Simulation summary

formula & symmetry & case & lab value & method & remark & result \\
\hline
Cd$_{2}$SiGeP$_{3}$Bi & #1 & - & - & TPSSh & - & calculated minimum vertical band gap 0.955 eV \\
V2Zr3S3Se7 & P3m1 & - & - & r2SCAN+D3(BJ) & - & heat of formation -1.29 eV per atom \\
AgCu$_{3}$Zn$_{4}$ & #123 & -0.75% uniaxial strain along [001] & - & DFT-r2SCAN & doubtful: the k-mesh, or the interpolation on it, may be too coarse & shortest Ag–neighbor distance in the first coordination shell 2.664 Å; average lateral strain 0.291 % \\
In$_{3}$Al$_{2}$PSb$_{4}$ & #5 & - & - & DFT-PBEsol & - & median of the energy distribution of optical transitions 3.048 eV; hole effective mass m$_{h}$* harmonically averaged over directions 0.079 m_0 \\
BaCdPCl & #160 & - & - & DFT (LDA) & - & calculated electronic band gap 1.02 eV \\
CeMnOTe$_{2}$ & #12 & - & - & PET-OMat-S (machine-learned potential) & - & bulk modulus B$_{0}$ 51 GPa \\
V2PdAu & P4/mmm & - & - & HSEsol & - & calculated electronic band gap 0.00 eV \\
rhombohedral BaBiO$_{3}$ & #148 & +1.2% shear strain between [0001] and [11-20] & - & PET-MAD-S 1.6 (machine-learned potential) & - & energy difference ΔE with respect to the unstrained lattice 0.175 meV per atom; σ$_{shear}$ 0.355 GPa \\
rhombohedral sodium rhodium fluoride NaRhF6 & No. 148 & -0.5% equibiaxial strain in (0001) & - & DFT-r2SCAN & - & density of electronic states g(E) within roughly 0.2 eV on either side of the Fermi level 0.684 states/eV per atom; spin polarization near the Fermi level -100 %; largest local spin magnetic moment μ$_{spin}$ 1.230 Bohr magnetons; half-trace of the in-plane stress tensor (compression negative) -0.139 GPa \\
Y$_{2}$HfO$_{5}$ & #63 & +1.2% biaxial strain in the (001) plane & - & DFT-PBEsol & - & calculated minimum vertical band gap 4.244 eV \\
NaIBr$_{6}$ & #2 & - & - & DFT-PBEsol & - & volume 37.5 A^3/atom \\
alpha-O & #12 & at 3 GPa & - & HISS & - & calculated electronic band gap 4.77 eV \\
Mg$_{2}$ZnHgSSe$_{3}$ & #6 & at 2 GPa & - & DFT-r2SCAN & - & volume 24.4 A^3/atom \\
Na$_{6}$Si$_{2}$O$_{7}$ & #13 & +2% biaxial strain in the (001) plane & - & GW (G0W0@r2SCAN) & - & calculated minimum vertical band gap 6.194 eV \\
HfSeH$_{2}$ & #160 & - & - & vdW-DF2 & - & bulk modulus B$_{0}$ 94 GPa \\
Ta$_{4}$Mo$_{3}$ & #12 & +0.5% biaxial strain in the (001) plane & - & MACE-MPA-0 (machine-learned potential) & - & volume 17.1 A^3/atom \\
CaCuFeP2 & I-4m2 & - & - & DFT-HSE06 & not the ground state & calculated electronic band gap 0.00 eV \\
Ta$_{2}$Ni$_{2}$GeSi & #26 & - & - & r2SCAN+rVV10 & - & heat of formation -0.60 eV per atom \\
TaSiP & P4/nmm & - & - & GAM & - & frequency of the lowest Γ-point optical mode (negative values denote imaginary frequencies) 81.52 cm^-1 \\
C$_{2}$H$_{3}$AgClN & #11 & at 0.5 GPa & - & r2SCAN+D3(BJ) & - & volume 12.8 A^3/atom \\
La$_{2}$PdHgSb$_{2}$O$_{2}$ & #115 & - & - & MACE-MPA-0 (machine-learned potential) & - & Voigt–Reuss–Hill shear modulus 28.66 GPa; modulus of elasticity (Hill average) 76.17 GPa; elastic stiffness coefficient c$_{11}$ 112.8 GPa; elastic stiffness coefficient c$_{12}$ 63.35 GPa; elastic stiffness coefficient c$_{13}$ 55.56 GPa; elastic stiffness coefficient c$_{33}$ 96.95 GPa \\
NiCdF$_{6}$ & #148 & - & - & MN12-SX & - & calculated electronic band gap 4.36 eV \\
InI & #225 & - & InI (Cmcm): volume 37.20 Å³/atom (diffraction) & r2SCAN+SOC & - & volume 42.4 A^3/atom \\
Ba$_{5}$SrLa$_{2}$Cd$_{8}$ & #139 & - & - & DFT-r2SCAN & - & crystallographic density D$_{x}$ 5.750 g cm⁻³; ⟨d$_{NN}$⟩ 3.518 Å; length of lattice vector a 5.816 Å; length of lattice vector c 33.31 Å; average distance from the Cd site to its first coordination shell 3.733 Å \\